Computed values

We ran r2SCAN with independent particles and HSE06's gap, where absorption reaches 1 per μm on tetragonal Sr2LaNbN4 in P-421c and found that its absorption onset (α = 1 μm⁻¹) is 2.83 eV.
When Ba2U2O7 in Imma is calculated with r2SCAN+U, the shear elastic modulus is 54 GPa and the modulus of elasticity is 138 GPa.
We ran r2SCAN+rVV10 on RbPrSiSe4 in P21 and found that its ν (strongest Raman line) is 231 cm^-1, its Raman efficiency of the most intense line above 50 cm⁻¹ is 720.6 10⁻⁹ per cm and steradian, its total Raman efficiency S_tot for shifts above 50 cm⁻¹ without LO lines is 1952.7 10⁻⁹ per cm and steradian, its area fraction of the strongest peak in the Raman spectrum is 37 % and its frequency of the highest optical mode at q = 0 neglecting LO–TO splitting is 455 cm^-1.
We ran PBEsol on hexagonal ScTi2B6 in P6/mmm and found that its electrical resistivity due to phonon scattering at 300 K along the least resistive direction is 6.08 uOhm cm, its maximum-to-minimum directional resistivity ratio is 1.86, its ρph(77 K) from Ziman's resistivity formula is 0.15 uOhm cm, its temperature coefficient of the phonon-limited resistivity at 300 K is 0.561 % per K, its electron momentum relaxation time at 300 K (Drude model) is 35.9 fs and its plasma frequency (PBEsol) is 4.35 eV.
When tetragonal AgGaTe2 in I-42d (temperature: 600, bands: hse06, carriers: electrons, doping: 19) is calculated with strained cells' stresses (r2SCAN+rVV10), the input longitudinal modulus for the AMSET calculation is 73 GPa.
We ran r²SCAN on a (11-21)-oriented surface of hexagonal Sc3Os3Ge2B in P-6 and found that its surface energy γ is 1.93 J m-2.
We ran PBEsol on trigonal ScZrMo2C4 in P-3m1 and found that its mass density is 7.09 g/cm3, its ΔE vs. competing phases is -12 meV/atom and its density of states at the Fermi level is 0.41 per eV per atom.
We ran Meep, on r2SCAN with the gap of HSE06 on triclinic SrCa6Pd3O12 in P1 and found that its WGP ER (λ = 193 nm) is 44.6 dB and its optical transmission through the wire-grid polarizer (WGP) at 193 nm is 27 %.
When AlTiTaO6 in P42nm is calculated with r²SCAN, the E_f is -3.24 eV atom⁻¹.
We ran r2SCAN+rVV10 on tetragonal TlCu2S2 in I4/mmm and found that its mass density is 7.01 g/cm3, its ΔE vs. competing phases is -19 meV/atom, its cohesive energy per atom is 3.71 eV atom⁻¹ and its density of states at the Fermi level is 0.50 per eV per atom.
When tetragonal ZnGa2TiN4 in I-42m is calculated with HSE06, the volume per atom is 11.7 Å^3/atom.
When monoclinic Zr10Co5Ir4CuSn2Bi8 in P2 is calculated with r²SCAN, the volume per atom is 20.8 Å^3/atom.
When tetragonal ZrGeO4 in I41/amd is calculated with r²SCAN, the volume per atom is 11.8 Å^3/atom. Experiment gives ZrGeO4 (I41/a) a volume of 10.41 Å³/atom (diffraction).
When LiNi7O8 in P-1 is calculated with r²SCAN, the shear elastic modulus is 98 GPa and the modulus of elasticity is 252 GPa.
We ran r²SCAN on a (211)-oriented surface of cubic Zr4Pt2N in Fd-3m and found that its surface energy γ is 2.13 J m-2.
When orthorhombic Sc4S3 in Cmmm is calculated with isotropic Eliashberg theory in r2SCAN, the superconducting transition temperature from isotropic Eliashberg theory is 0.1 K.
When CuBe30AlSe32 in P-43m (temperature: 300) is calculated with Boltzmann equation in PET-MAD, on a structure that the potential relaxed and DFT didn't, the mean LTC at 300 K (phonon Boltzmann equation, machine-learned force field) is 31.70 W m⁻¹ K⁻¹, the lattice thermal conductivity (LTC) along the highest-LTC direction, MLFF-based BTE, 300 K is 31.70 W m⁻¹ K⁻¹, the smallest principal value of the MLIP-based BTE lattice thermal conductivity tensor at 300 K is 31.70 W m⁻¹ K⁻¹, the κL anisotropy (max/min) at 300 K from the phonon BTE with an ML potential is 1.00, the orientation-averaged phonon thermal conductivity at 300 K excluding phonon-isotope scattering (BTE with MLIP force constants) is 39.99 W m⁻¹ K⁻¹ and the mean relative phonon linewidth at 300 K (BTE, machine-learning potential) is 0.27 %.
We ran r2SCAN+rVV10 on SnBi3Sb6 in R3m and found that its E_f is 0.01 eV atom⁻¹.
We ran r2SCAN+rVV10 on Ag2ZnGeTe4 in I-42m and found that its volume per atom is 30.1 Å^3/atom.
We ran r2SCAN+U on rhombohedral NiPdO3 in R3c and found that its maximum local moment m_max is 1.64 Bohr magnetons, its μ_0M_s is 0.00 T and its magnetic energy difference ΔE = E_other − EFM (lowest-energy other order) is -32 meV per magnetic atom.
We ran r²SCAN on tetragonal Co3B4 in P-4m2 and found that its net magnetization is 0.00 μB/atom.
We ran r²SCAN on tetragonal MnTiN2 in I-42d and found that its E_f is -1.24 eV atom⁻¹.
When a (010)-oriented surface of orthorhombic In2GeTe3 in Immm is calculated with r²SCAN, the surface energy γ is 0.25 J m-2.
We ran r2SCAN+U on BaSrCu4O4 in I-4m2 and found that its B0 is 79 GPa.
When tetragonal Be4Sb2SiTe3 in I-4m2 is calculated with r²SCAN, the shear elastic modulus is 43 GPa and the modulus of elasticity is 105 GPa.
We ran Boltzmann equation in r2SCAN on K4ZnGa12P10 in I-43m (temperature: 300) and found that its mean relative spectral width of the phonon modes at 300 K from Boltzmann transport theory at the r²SCAN level is 1.15 %.
When monoclinic MgV2O6 in C2/c is calculated with r2SCAN+U, the B0 is 8 GPa.
We ran r2SCAN+rVV10 on trigonal WTeSe in P-3m1 and found that its B0 is 46 GPa.
When tetragonal K14Cu30Au15 in P4/mmm (wavelength: 633, thickness: 10) is calculated with r2SCAN, for the best-conducting or the mean polarisation, the lowest plasmon energy for the most conductive or the average polarisation is 1.54 eV.
When tetragonal NbMnFe2Co4 in I4/mmm is calculated with PBEsol, the electrical resistivity due to phonon scattering at 300 K along the least resistive direction is 19.88 uOhm cm, the average transport spin polarization P (phonon scattering only) is 52 %, the absolute value of the average spin polarisation of the phonon-limited current is 52 % and the phonon-limited current spin polarization P, maximized over direction is 52 %.
We ran HSE06 on rhombohedral Cs6BeBi2Te in R-3m and found that its calculated min. direct gap is 1.59 eV and its calculated band gap including spin-orbit coupling is 1.10 eV.
When orthorhombic V2O3 in Ibca is calculated with r2SCAN+U, the maximum local moment m_max is 1.54 Bohr magnetons, the μ_0M_s is 0.00 T and the magnetic energy difference ΔE = E_other − EFM (lowest-energy other order) is -3 meV per magnetic atom. Experiment gives V2O3 (C2/c) an ordered moment of 1.2 μB (for V, neutron diffraction).